At the MACE-MPA-0 (machine-learned potential) level, Pd substituting for Ru in Ca2Ru2O7 (I41/amd) (1 in 8) shows a substitution energy E_sub of 1.89 eV.

At the GGA-PBEsol level, a neutral Pd vacancy in BaCa3Pd (Pm-3m) (40-atom cell, from the pure elements) shows an E_form of 1.30 eV.

According to r²SCAN, HfZr2SiC4 (P3m1) has a threshold energy for strong absorption (10 per micrometer) of 1.566 eV, a reflectivity at 589 nm of 38.80 %, a n(589 nm) of 3.945, a 589 nm extinction coefficient of 1.155, a n(193 nm) of 1.915 and a 193 nm extinction coefficient of 2.075.

According to vdW-DF, S substituting for O (site 1 of 2) in MgAl2TiO6 (R3) (1 in 24) has a computed widest gap in the density of states around E_F of 2.450 eV and a computed highest occupied to lowest unoccupied eigenvalue gap of 2.450 eV.

At the GGA-PBEsol level, ordered ScTe0.5S0.5 (R3m) shows a formation energy from the elements of -1.63 eV per atom.

According to GGA-PBEsol, Rb3K2CuAsP (R3m) has a computed band-gap energy of 0.82 eV.

At the PET-OMAD-S (machine-learned potential) level, a neutral Ta vacancy in Ta2Nb3Ru5 (P2/m) (30-atom cell, from the pure elements) shows an E_form of 2.82 eV.

At the r²SCAN level, GdAlF6 (gadolinium aluminum fluoride) (Fm-3m) shows a net magnetization of 0.88 μ_B/atom.

According to HSE06, TiFeCoGa (F-43m) has a computed band-gap energy of 1.04 eV.

At the LDA level, ordered AgZnIn0.5Ga0.5S3 (P1) (remark: doubtful) shows a harmonic average of the effective mass of holes over crystal directions of 1.007 m_0.

At the EV93 level, a neutral Fe vacancy in Mn2FeGaC (P4/mmm) (30-atom cell) shows a density of states N(E) averaged over approximately E_F ± 0.4 eV of 0.763 states/eV per atom, a spin polarisation of the electronic states near the Fermi level of -21.87 %, a net spin magnetization integrated over the cell of 42.5 μ_B and a highest spin moment of any atom of 3.022 μ_B.

According to HSE06, a (11-20) film of PtPdNi2 (about 8 Å thick) has a work function of 4.56 eV.

At the HSE06 level, the TlAlPo2(101) surface (I4/mcm) (t_film = 10.7 Å) shows a ⟨d_NN⟩ of 2.842 Å, a slab thickness between the outermost nuclei of 9.602 Å and a minimum distance between any two atoms of 2.564 Å.

According to BLYP, the intermetallic Ir2Sn3(100) surface (C2/c) (t_film = 9.9 Å) has a work function of 3.77 eV.

At the HSE06 level, the intermetallic IrSn4(010) surface (Ccce) (t_film = 5.7 Å) shows a computed band-gap energy of 0.00 eV. Experiment gives bulk IrSn4 (I41/acd) a band gap of 0 eV (a metal, no gap).

According to HISS, the silver astatide(110) surface (F-43m) (t_film = 7.0 Å) has an ionization potential of 6.27 eV.

According to r²SCAN, As_P in La8SbP3Te4 (R-3m) (1 of 6 replaced) has a density of states N(E) averaged over approximately E_F ± 0.4 eV of 0.421 states/eV per atom.

At the HLE16 level, the (010) facet of RuBiSb (ruthenium bismuth antimonide) (P21/c) (t_film = 10.2 Å) shows a work function of 5.21 eV.

At the GGA-PBEsol level, In_Sn in Ba2CaSnSe4 (barium calcium tin selenide) (P2/m) (1 of 4 replaced) shows a substitution energy E_sub of 0.53 eV.

According to GGA-PBEsol, YbCr2Si2 (ytterbium chromium silicide) (I4/mmm) (remark: doubtful) has a unit-cell parameter a of 3.715 Å.

According to GGA-PBEsol, a slab model of the (001) surface of intermetallic Au2Cu (≈11 Å thick, Au → Ag substitution at the outermost Au sites) has a ⟨d_NN⟩ of 2.661 Å, a z_max − z_min of the atomic positions of 9.253 Å and a shortest interatomic distance between a substituted site and the remainder of the film of 2.655 Å.

According to AM05, Se substituting for S (next to 3 Co and 1 S) in Co3CuS8 (R-3) (1 in 16) has a density of states N(E) averaged over approximately E_F ± 0.4 eV of 0.575 states/eV per atom.

According to PET-MAD-S 1.6+D3(BJ) (machine-learned potential), MgTa2Se2S2 (Pnnm) has a mean atomic volume of 19.1 A^3/atom.

According to r2SCAN+SOC, Ta substituting for Nb in NbRh (P4/mmm) (1 in 16) has a substitution energy E_sub of -0.16 eV.